Calculated properties

Q: What does PET-OMAD-S (machine-learned potential) give for Al<sub>2</sub>GaBN<sub>4</sub> (I-42m)?
A: The volume is 9.4 Å³/atom.

Task: estimate the MACE-MPA-0 (machine-learned potential) result for RbMgBi (P4/nmm).
Answer: volume 36.8 Å³/atom

Task: estimate the HSEsol result for BeKAs (P-6m2).
Answer: volume 22.1 Å³/atom

Task: estimate the r2SCAN+D3(BJ)-ATM result for SbSO (I4/mmm).
Answer: volume 17.2 Å³/atom

Task: estimate the MS0 result for GaZnHfSc (P4mm).
Answer: volume 18.0 Å³/atom

Q: What does DFT (r2SCAN) give for SnCaKRbO<sub>4</sub> (P2/m) (-1.5% biaxial strain in the (001) plane)?
A: The volume is 15.0 Å³/atom.

Task: estimate the DFT (r2SCAN) result for Ga<sub>3</sub>Al<sub>2</sub>CuO<sub>8</sub> (R3m).
Answer: volume 9.9 Å³/atom

Task: estimate the SevenNet-0 (machine-learned potential) result for ZrC (P6/mmm).
Answer: volume 13.2 Å³/atom
Experiment gives ZrC (Fm-3m) a volume of 12.98 Å³/atom (298 K, diffraction).

Q: What does DFT (PBEsol) give for HfMg<sub>2</sub>O<sub>4</sub> (C2/m) (-2.25% biaxial strain in the (100) plane)?
A: The volume is 12.5 Å³/atom.

Q: What does TM give for MnNb<sub>2</sub>Ti (Immm)?
A: The volume is 15.6 Å³/atom.

Q: What does SOGGA give for SnHgAg<sub>2</sub>Se<sub>2</sub>Te<sub>2</sub> (Fmm2)?
A: The volume is 29.7 Å³/atom.

Task: estimate the r2SCAN+rVV10 result for InTi<sub>4</sub>N<sub>2</sub>S (P-6m2).
Answer: volume 13.1 Å³/atom

Task: estimate the MS1 result for Sc4S (R-3m).
Answer: volume 23.1 Å³/atom

Q: What does PET-MAD-S 1.6 (machine-learned potential) give for SrBaFr<sub>2</sub>F<sub>6</sub> (Fm-3m)?
A: The volume is 24.2 Å³/atom.

Task: estimate the BEEF-vdW result for RuTiC (Pmn2<sub>1</sub>).
Answer: volume 12.0 Å³/atom

Q: What does DFT (r2SCAN) give for NiCrSe<sub>2</sub> (P-31m) (remark: not the ground state; doubtful)?
A: The volume is 17.4 Å³/atom.